Simulation summary

Compound  Symmetry  System  experiment  Functional  Remark  Result
A15 IrMo<sub>3</sub>  -  hafnium dopant on a molybdenum site (HfMo), 16.7% Hf doping  -  LDA  -  DOS within ~0.4 eV of E<sub>F</sub> 1.015 states/eV per atom
LaPdPt<sub>2</sub>Si<sub>2</sub>  #12  -  -  HISS  -  DOS within ~0.4 eV of E<sub>F</sub> 0.376 states/eV per atom
CaLa<sub>6</sub>Te<sub>8</sub>  #139  neutral tellurium-site vacancy (VTe) (5-fold site), 30-atom supercell, referenced to the pure elements  -  PET-OMAD-S (machine-learned potential)  -  energy of formation 3.00 eV
Ag<sub>2</sub>Cr<sub>2</sub>MnS<sub>6</sub>(010)  #12  5.1 Å thick film  -  PBEsol  -  largest local magnetic moment (spin contribution) 2.895 Bohr magnetons
full-Heusler Co<sub>2</sub>FeSi  -  -  ordered moment 2.6 μB (L2_1 full Heusler, for Fe, 300 K, XMCD at L2)  r2SCAN  -  DOS within ~0.4 eV of E<sub>F</sub> 0.311 states/eV per atom; spin polarisation of the electronic states near the Fermi level -11.03 %; largest local magnetic moment (spin contribution) 3.124 Bohr magnetons
Bi<sub>2</sub>CaO<sub>6</sub>  #162  neutral oxygen-site vacancy (VO), 27-atom supercell, referenced to the pure elements  -  r2SCAN  -  energy of formation 1.79 eV
CoH<sub>6</sub>LiNa<sub>2</sub>  #164  -  -  PBEsol  -  heat of formation -0.33 eV/atom
BeHg2Te3  P3m1  -  -  PET-OMat-S (machine-learned potential)  -  shear modulus (VRH average) 15.53 GPa; Hill-averaged Young's modulus 41.04 GPa; C<sub>11</sub> 56.32 GPa; C<sub>12</sub> 26.51 GPa; C<sub>13</sub> 26.17 GPa; C<sub>33</sub> 77.98 GPa
GaRu<sub>3</sub>Ti<sub>2</sub>  #164  -  -  r2SCAN  -  heat of formation -0.76 eV/atom
Fr3Cu2AgSb2  C2/m  -  -  PBEsol  -  V/N 35.3 Å³ per atom
TiPt5P  P4/mmm  -  -  PBEsol  -  DOS within ~0.4 eV of E<sub>F</sub> 0.621 states/eV per atom
Hf<sub>3</sub>P<sub>4</sub>Ti(11-20)  #156  3.6 Å thick film  -  HSE06  -  calculated E<sub>g</sub> 0.00 eV
CaMg<sub>3</sub>  #194  strontium dopant on a calcium site (SrCa), sublattice concentration 1/12  -  PBEsol  -  energy of substitution 0.19 eV
S<sub>8</sub>Sn<sub>3</sub>Ti  #156  chlorine dopant on a sulfur site (ClS) (site 7 of 8), sublattice concentration 1/24  -  LDA  doubtful  net spin magnetization integrated over the cell 0.000 Bohr magnetons; largest local magnetic moment (spin contribution) 0.000 Bohr magnetons
Ti2Ir6B  Fm-3m  Sc substituting for Ti, 1 in 8  -  HSE06  -  energy of substitution -0.67 eV
BaMgAu2Al2  P-3m1  (11-20) surface, 9.0 Å film  -  PET-MAD-S 1.6 (machine-learned potential)  -  surface energy σ 0.92 J m-2
Mn3Fe4Pd3Ni4  P4mm  -  -  PET-OMat-S (machine-learned potential)  -  C<sub>44</sub> 100.5 GPa; Poisson's ratio (Voigt–Reuss–Hill average) 0.306
1T-niobium disulfide  -  selenium dopant on a sulfur site (SeS), 12.5% Se doping  -  HSE06+D3(BJ)  -  DOS within ~0.4 eV of E<sub>F</sub> 0.397 states/eV per atom
Co<sub>13</sub>Pt<sub>3</sub>  #187  -  -  r2SCAN  -  DOS within ~0.4 eV of E<sub>F</sub> 0.822 states/eV per atom; spin polarisation of the electronic states near the Fermi level -69.03 %; largest local magnetic moment (spin contribution) 2.060 Bohr magnetons
elpasolite CrF<sub>6</sub>NaRb<sub>2</sub>  -  -  volume 14.91 Å³/atom (diffraction)  r2SCAN  -  V/N 14.8 Å³ per atom
Cl<sub>6</sub>ISe<sub>6</sub>W  #2  neutral selenium-site vacancy (VSe) (site 2 of 3), 28-atom supercell, referenced to the pure elements  -  rVV10  -  energy of formation 0.40 eV
Au<sub>2</sub>HfZr<sub>3</sub>(110)  #99  9.2 Å thick film  -  r2SCAN  -  surface energy σ 1.89 J m-2
K4AgAu3Zr2S8  C2  -  -  PET-OMat-S (machine-learned potential)  -  V/N 26.8 Å³ per atom
AuCo<sub>4</sub>Ti  #216  silver dopant on a gold site (AgAu), sublattice concentration 1/4  -  PBEsol+DMFT  -  largest long-lived d-shell local moment in the paramagnetic state 0.668 Bohr magnetons; maximum equal-time d-shell moment 1.629 Bohr magnetons